rhombohedral NaYTe₂ (space group R3̄m)
functional: HSE06
calculated least direct gap: 2.98 eV

BaLa3Pr2Ni6 (space group P21/m), pair: Ba La
functional: a learned potential, in random cells that it relaxed and DFT didn't
ordering energy by a learned potential, in cells that it relaxed and DFT didn't: 12 meV per atom

trigonal Ca₂IrBe (space group P3̄m1)
functional: r2SCAN
calculated band gap: 0.00 eV

Rh/Ru(0001) (ε = −2%)
functional: RPBE with the computational hydrogen electrode
overpotential of oxygen reduction: 1.13 V
overpotential of hydrogen evolution: 0.16 V

threefold vacancy beside Sn in HfO2 at Δμ(O) = −3 eV
functional: r2SCAN (Freysoldt)
depth of the first electron: 2.06 eV
optical depth of the first electron: 3.59 eV
correlation energy U: -0.531 eV
binding energy: 0.379 eV

trigonal NiCuZn (space group P3₁12)
functional: r2SCAN
net moment: 0.00 μB per atom

cubic La₃InI₃ (space group Pm3̄m)
functional: r2SCAN+rVV10
energy of formation: -1.27 eV per atom

monoclinic LaCuSe₂ (space group P2₁/c)
functional: r2SCAN
volume: 23.3 Å³ per atom
measured: volume = 23.06 Å³/atom (diffraction)

CsLiY2O4 (space group P2/m)
functional: r2SCAN
volume: 15.8 Å³ per atom

cubic LiPbF₃ (space group Pm3̄m)
functional: HSE06
calculated band gap: 5.27 eV

trigonal CsAu₄Sn₄ (space group P3m1)
functional: PBE
volume: 28.6 Å³ per atom

rhombohedral MgInCl₃(0001) slab (space group R3̄)
functional: band alignment in G0W0 (on r2SCAN's bands)
ionisation energy by G0W0: 6.93 eV
electron affinity by G0W0 at the most stable face: 2.09 eV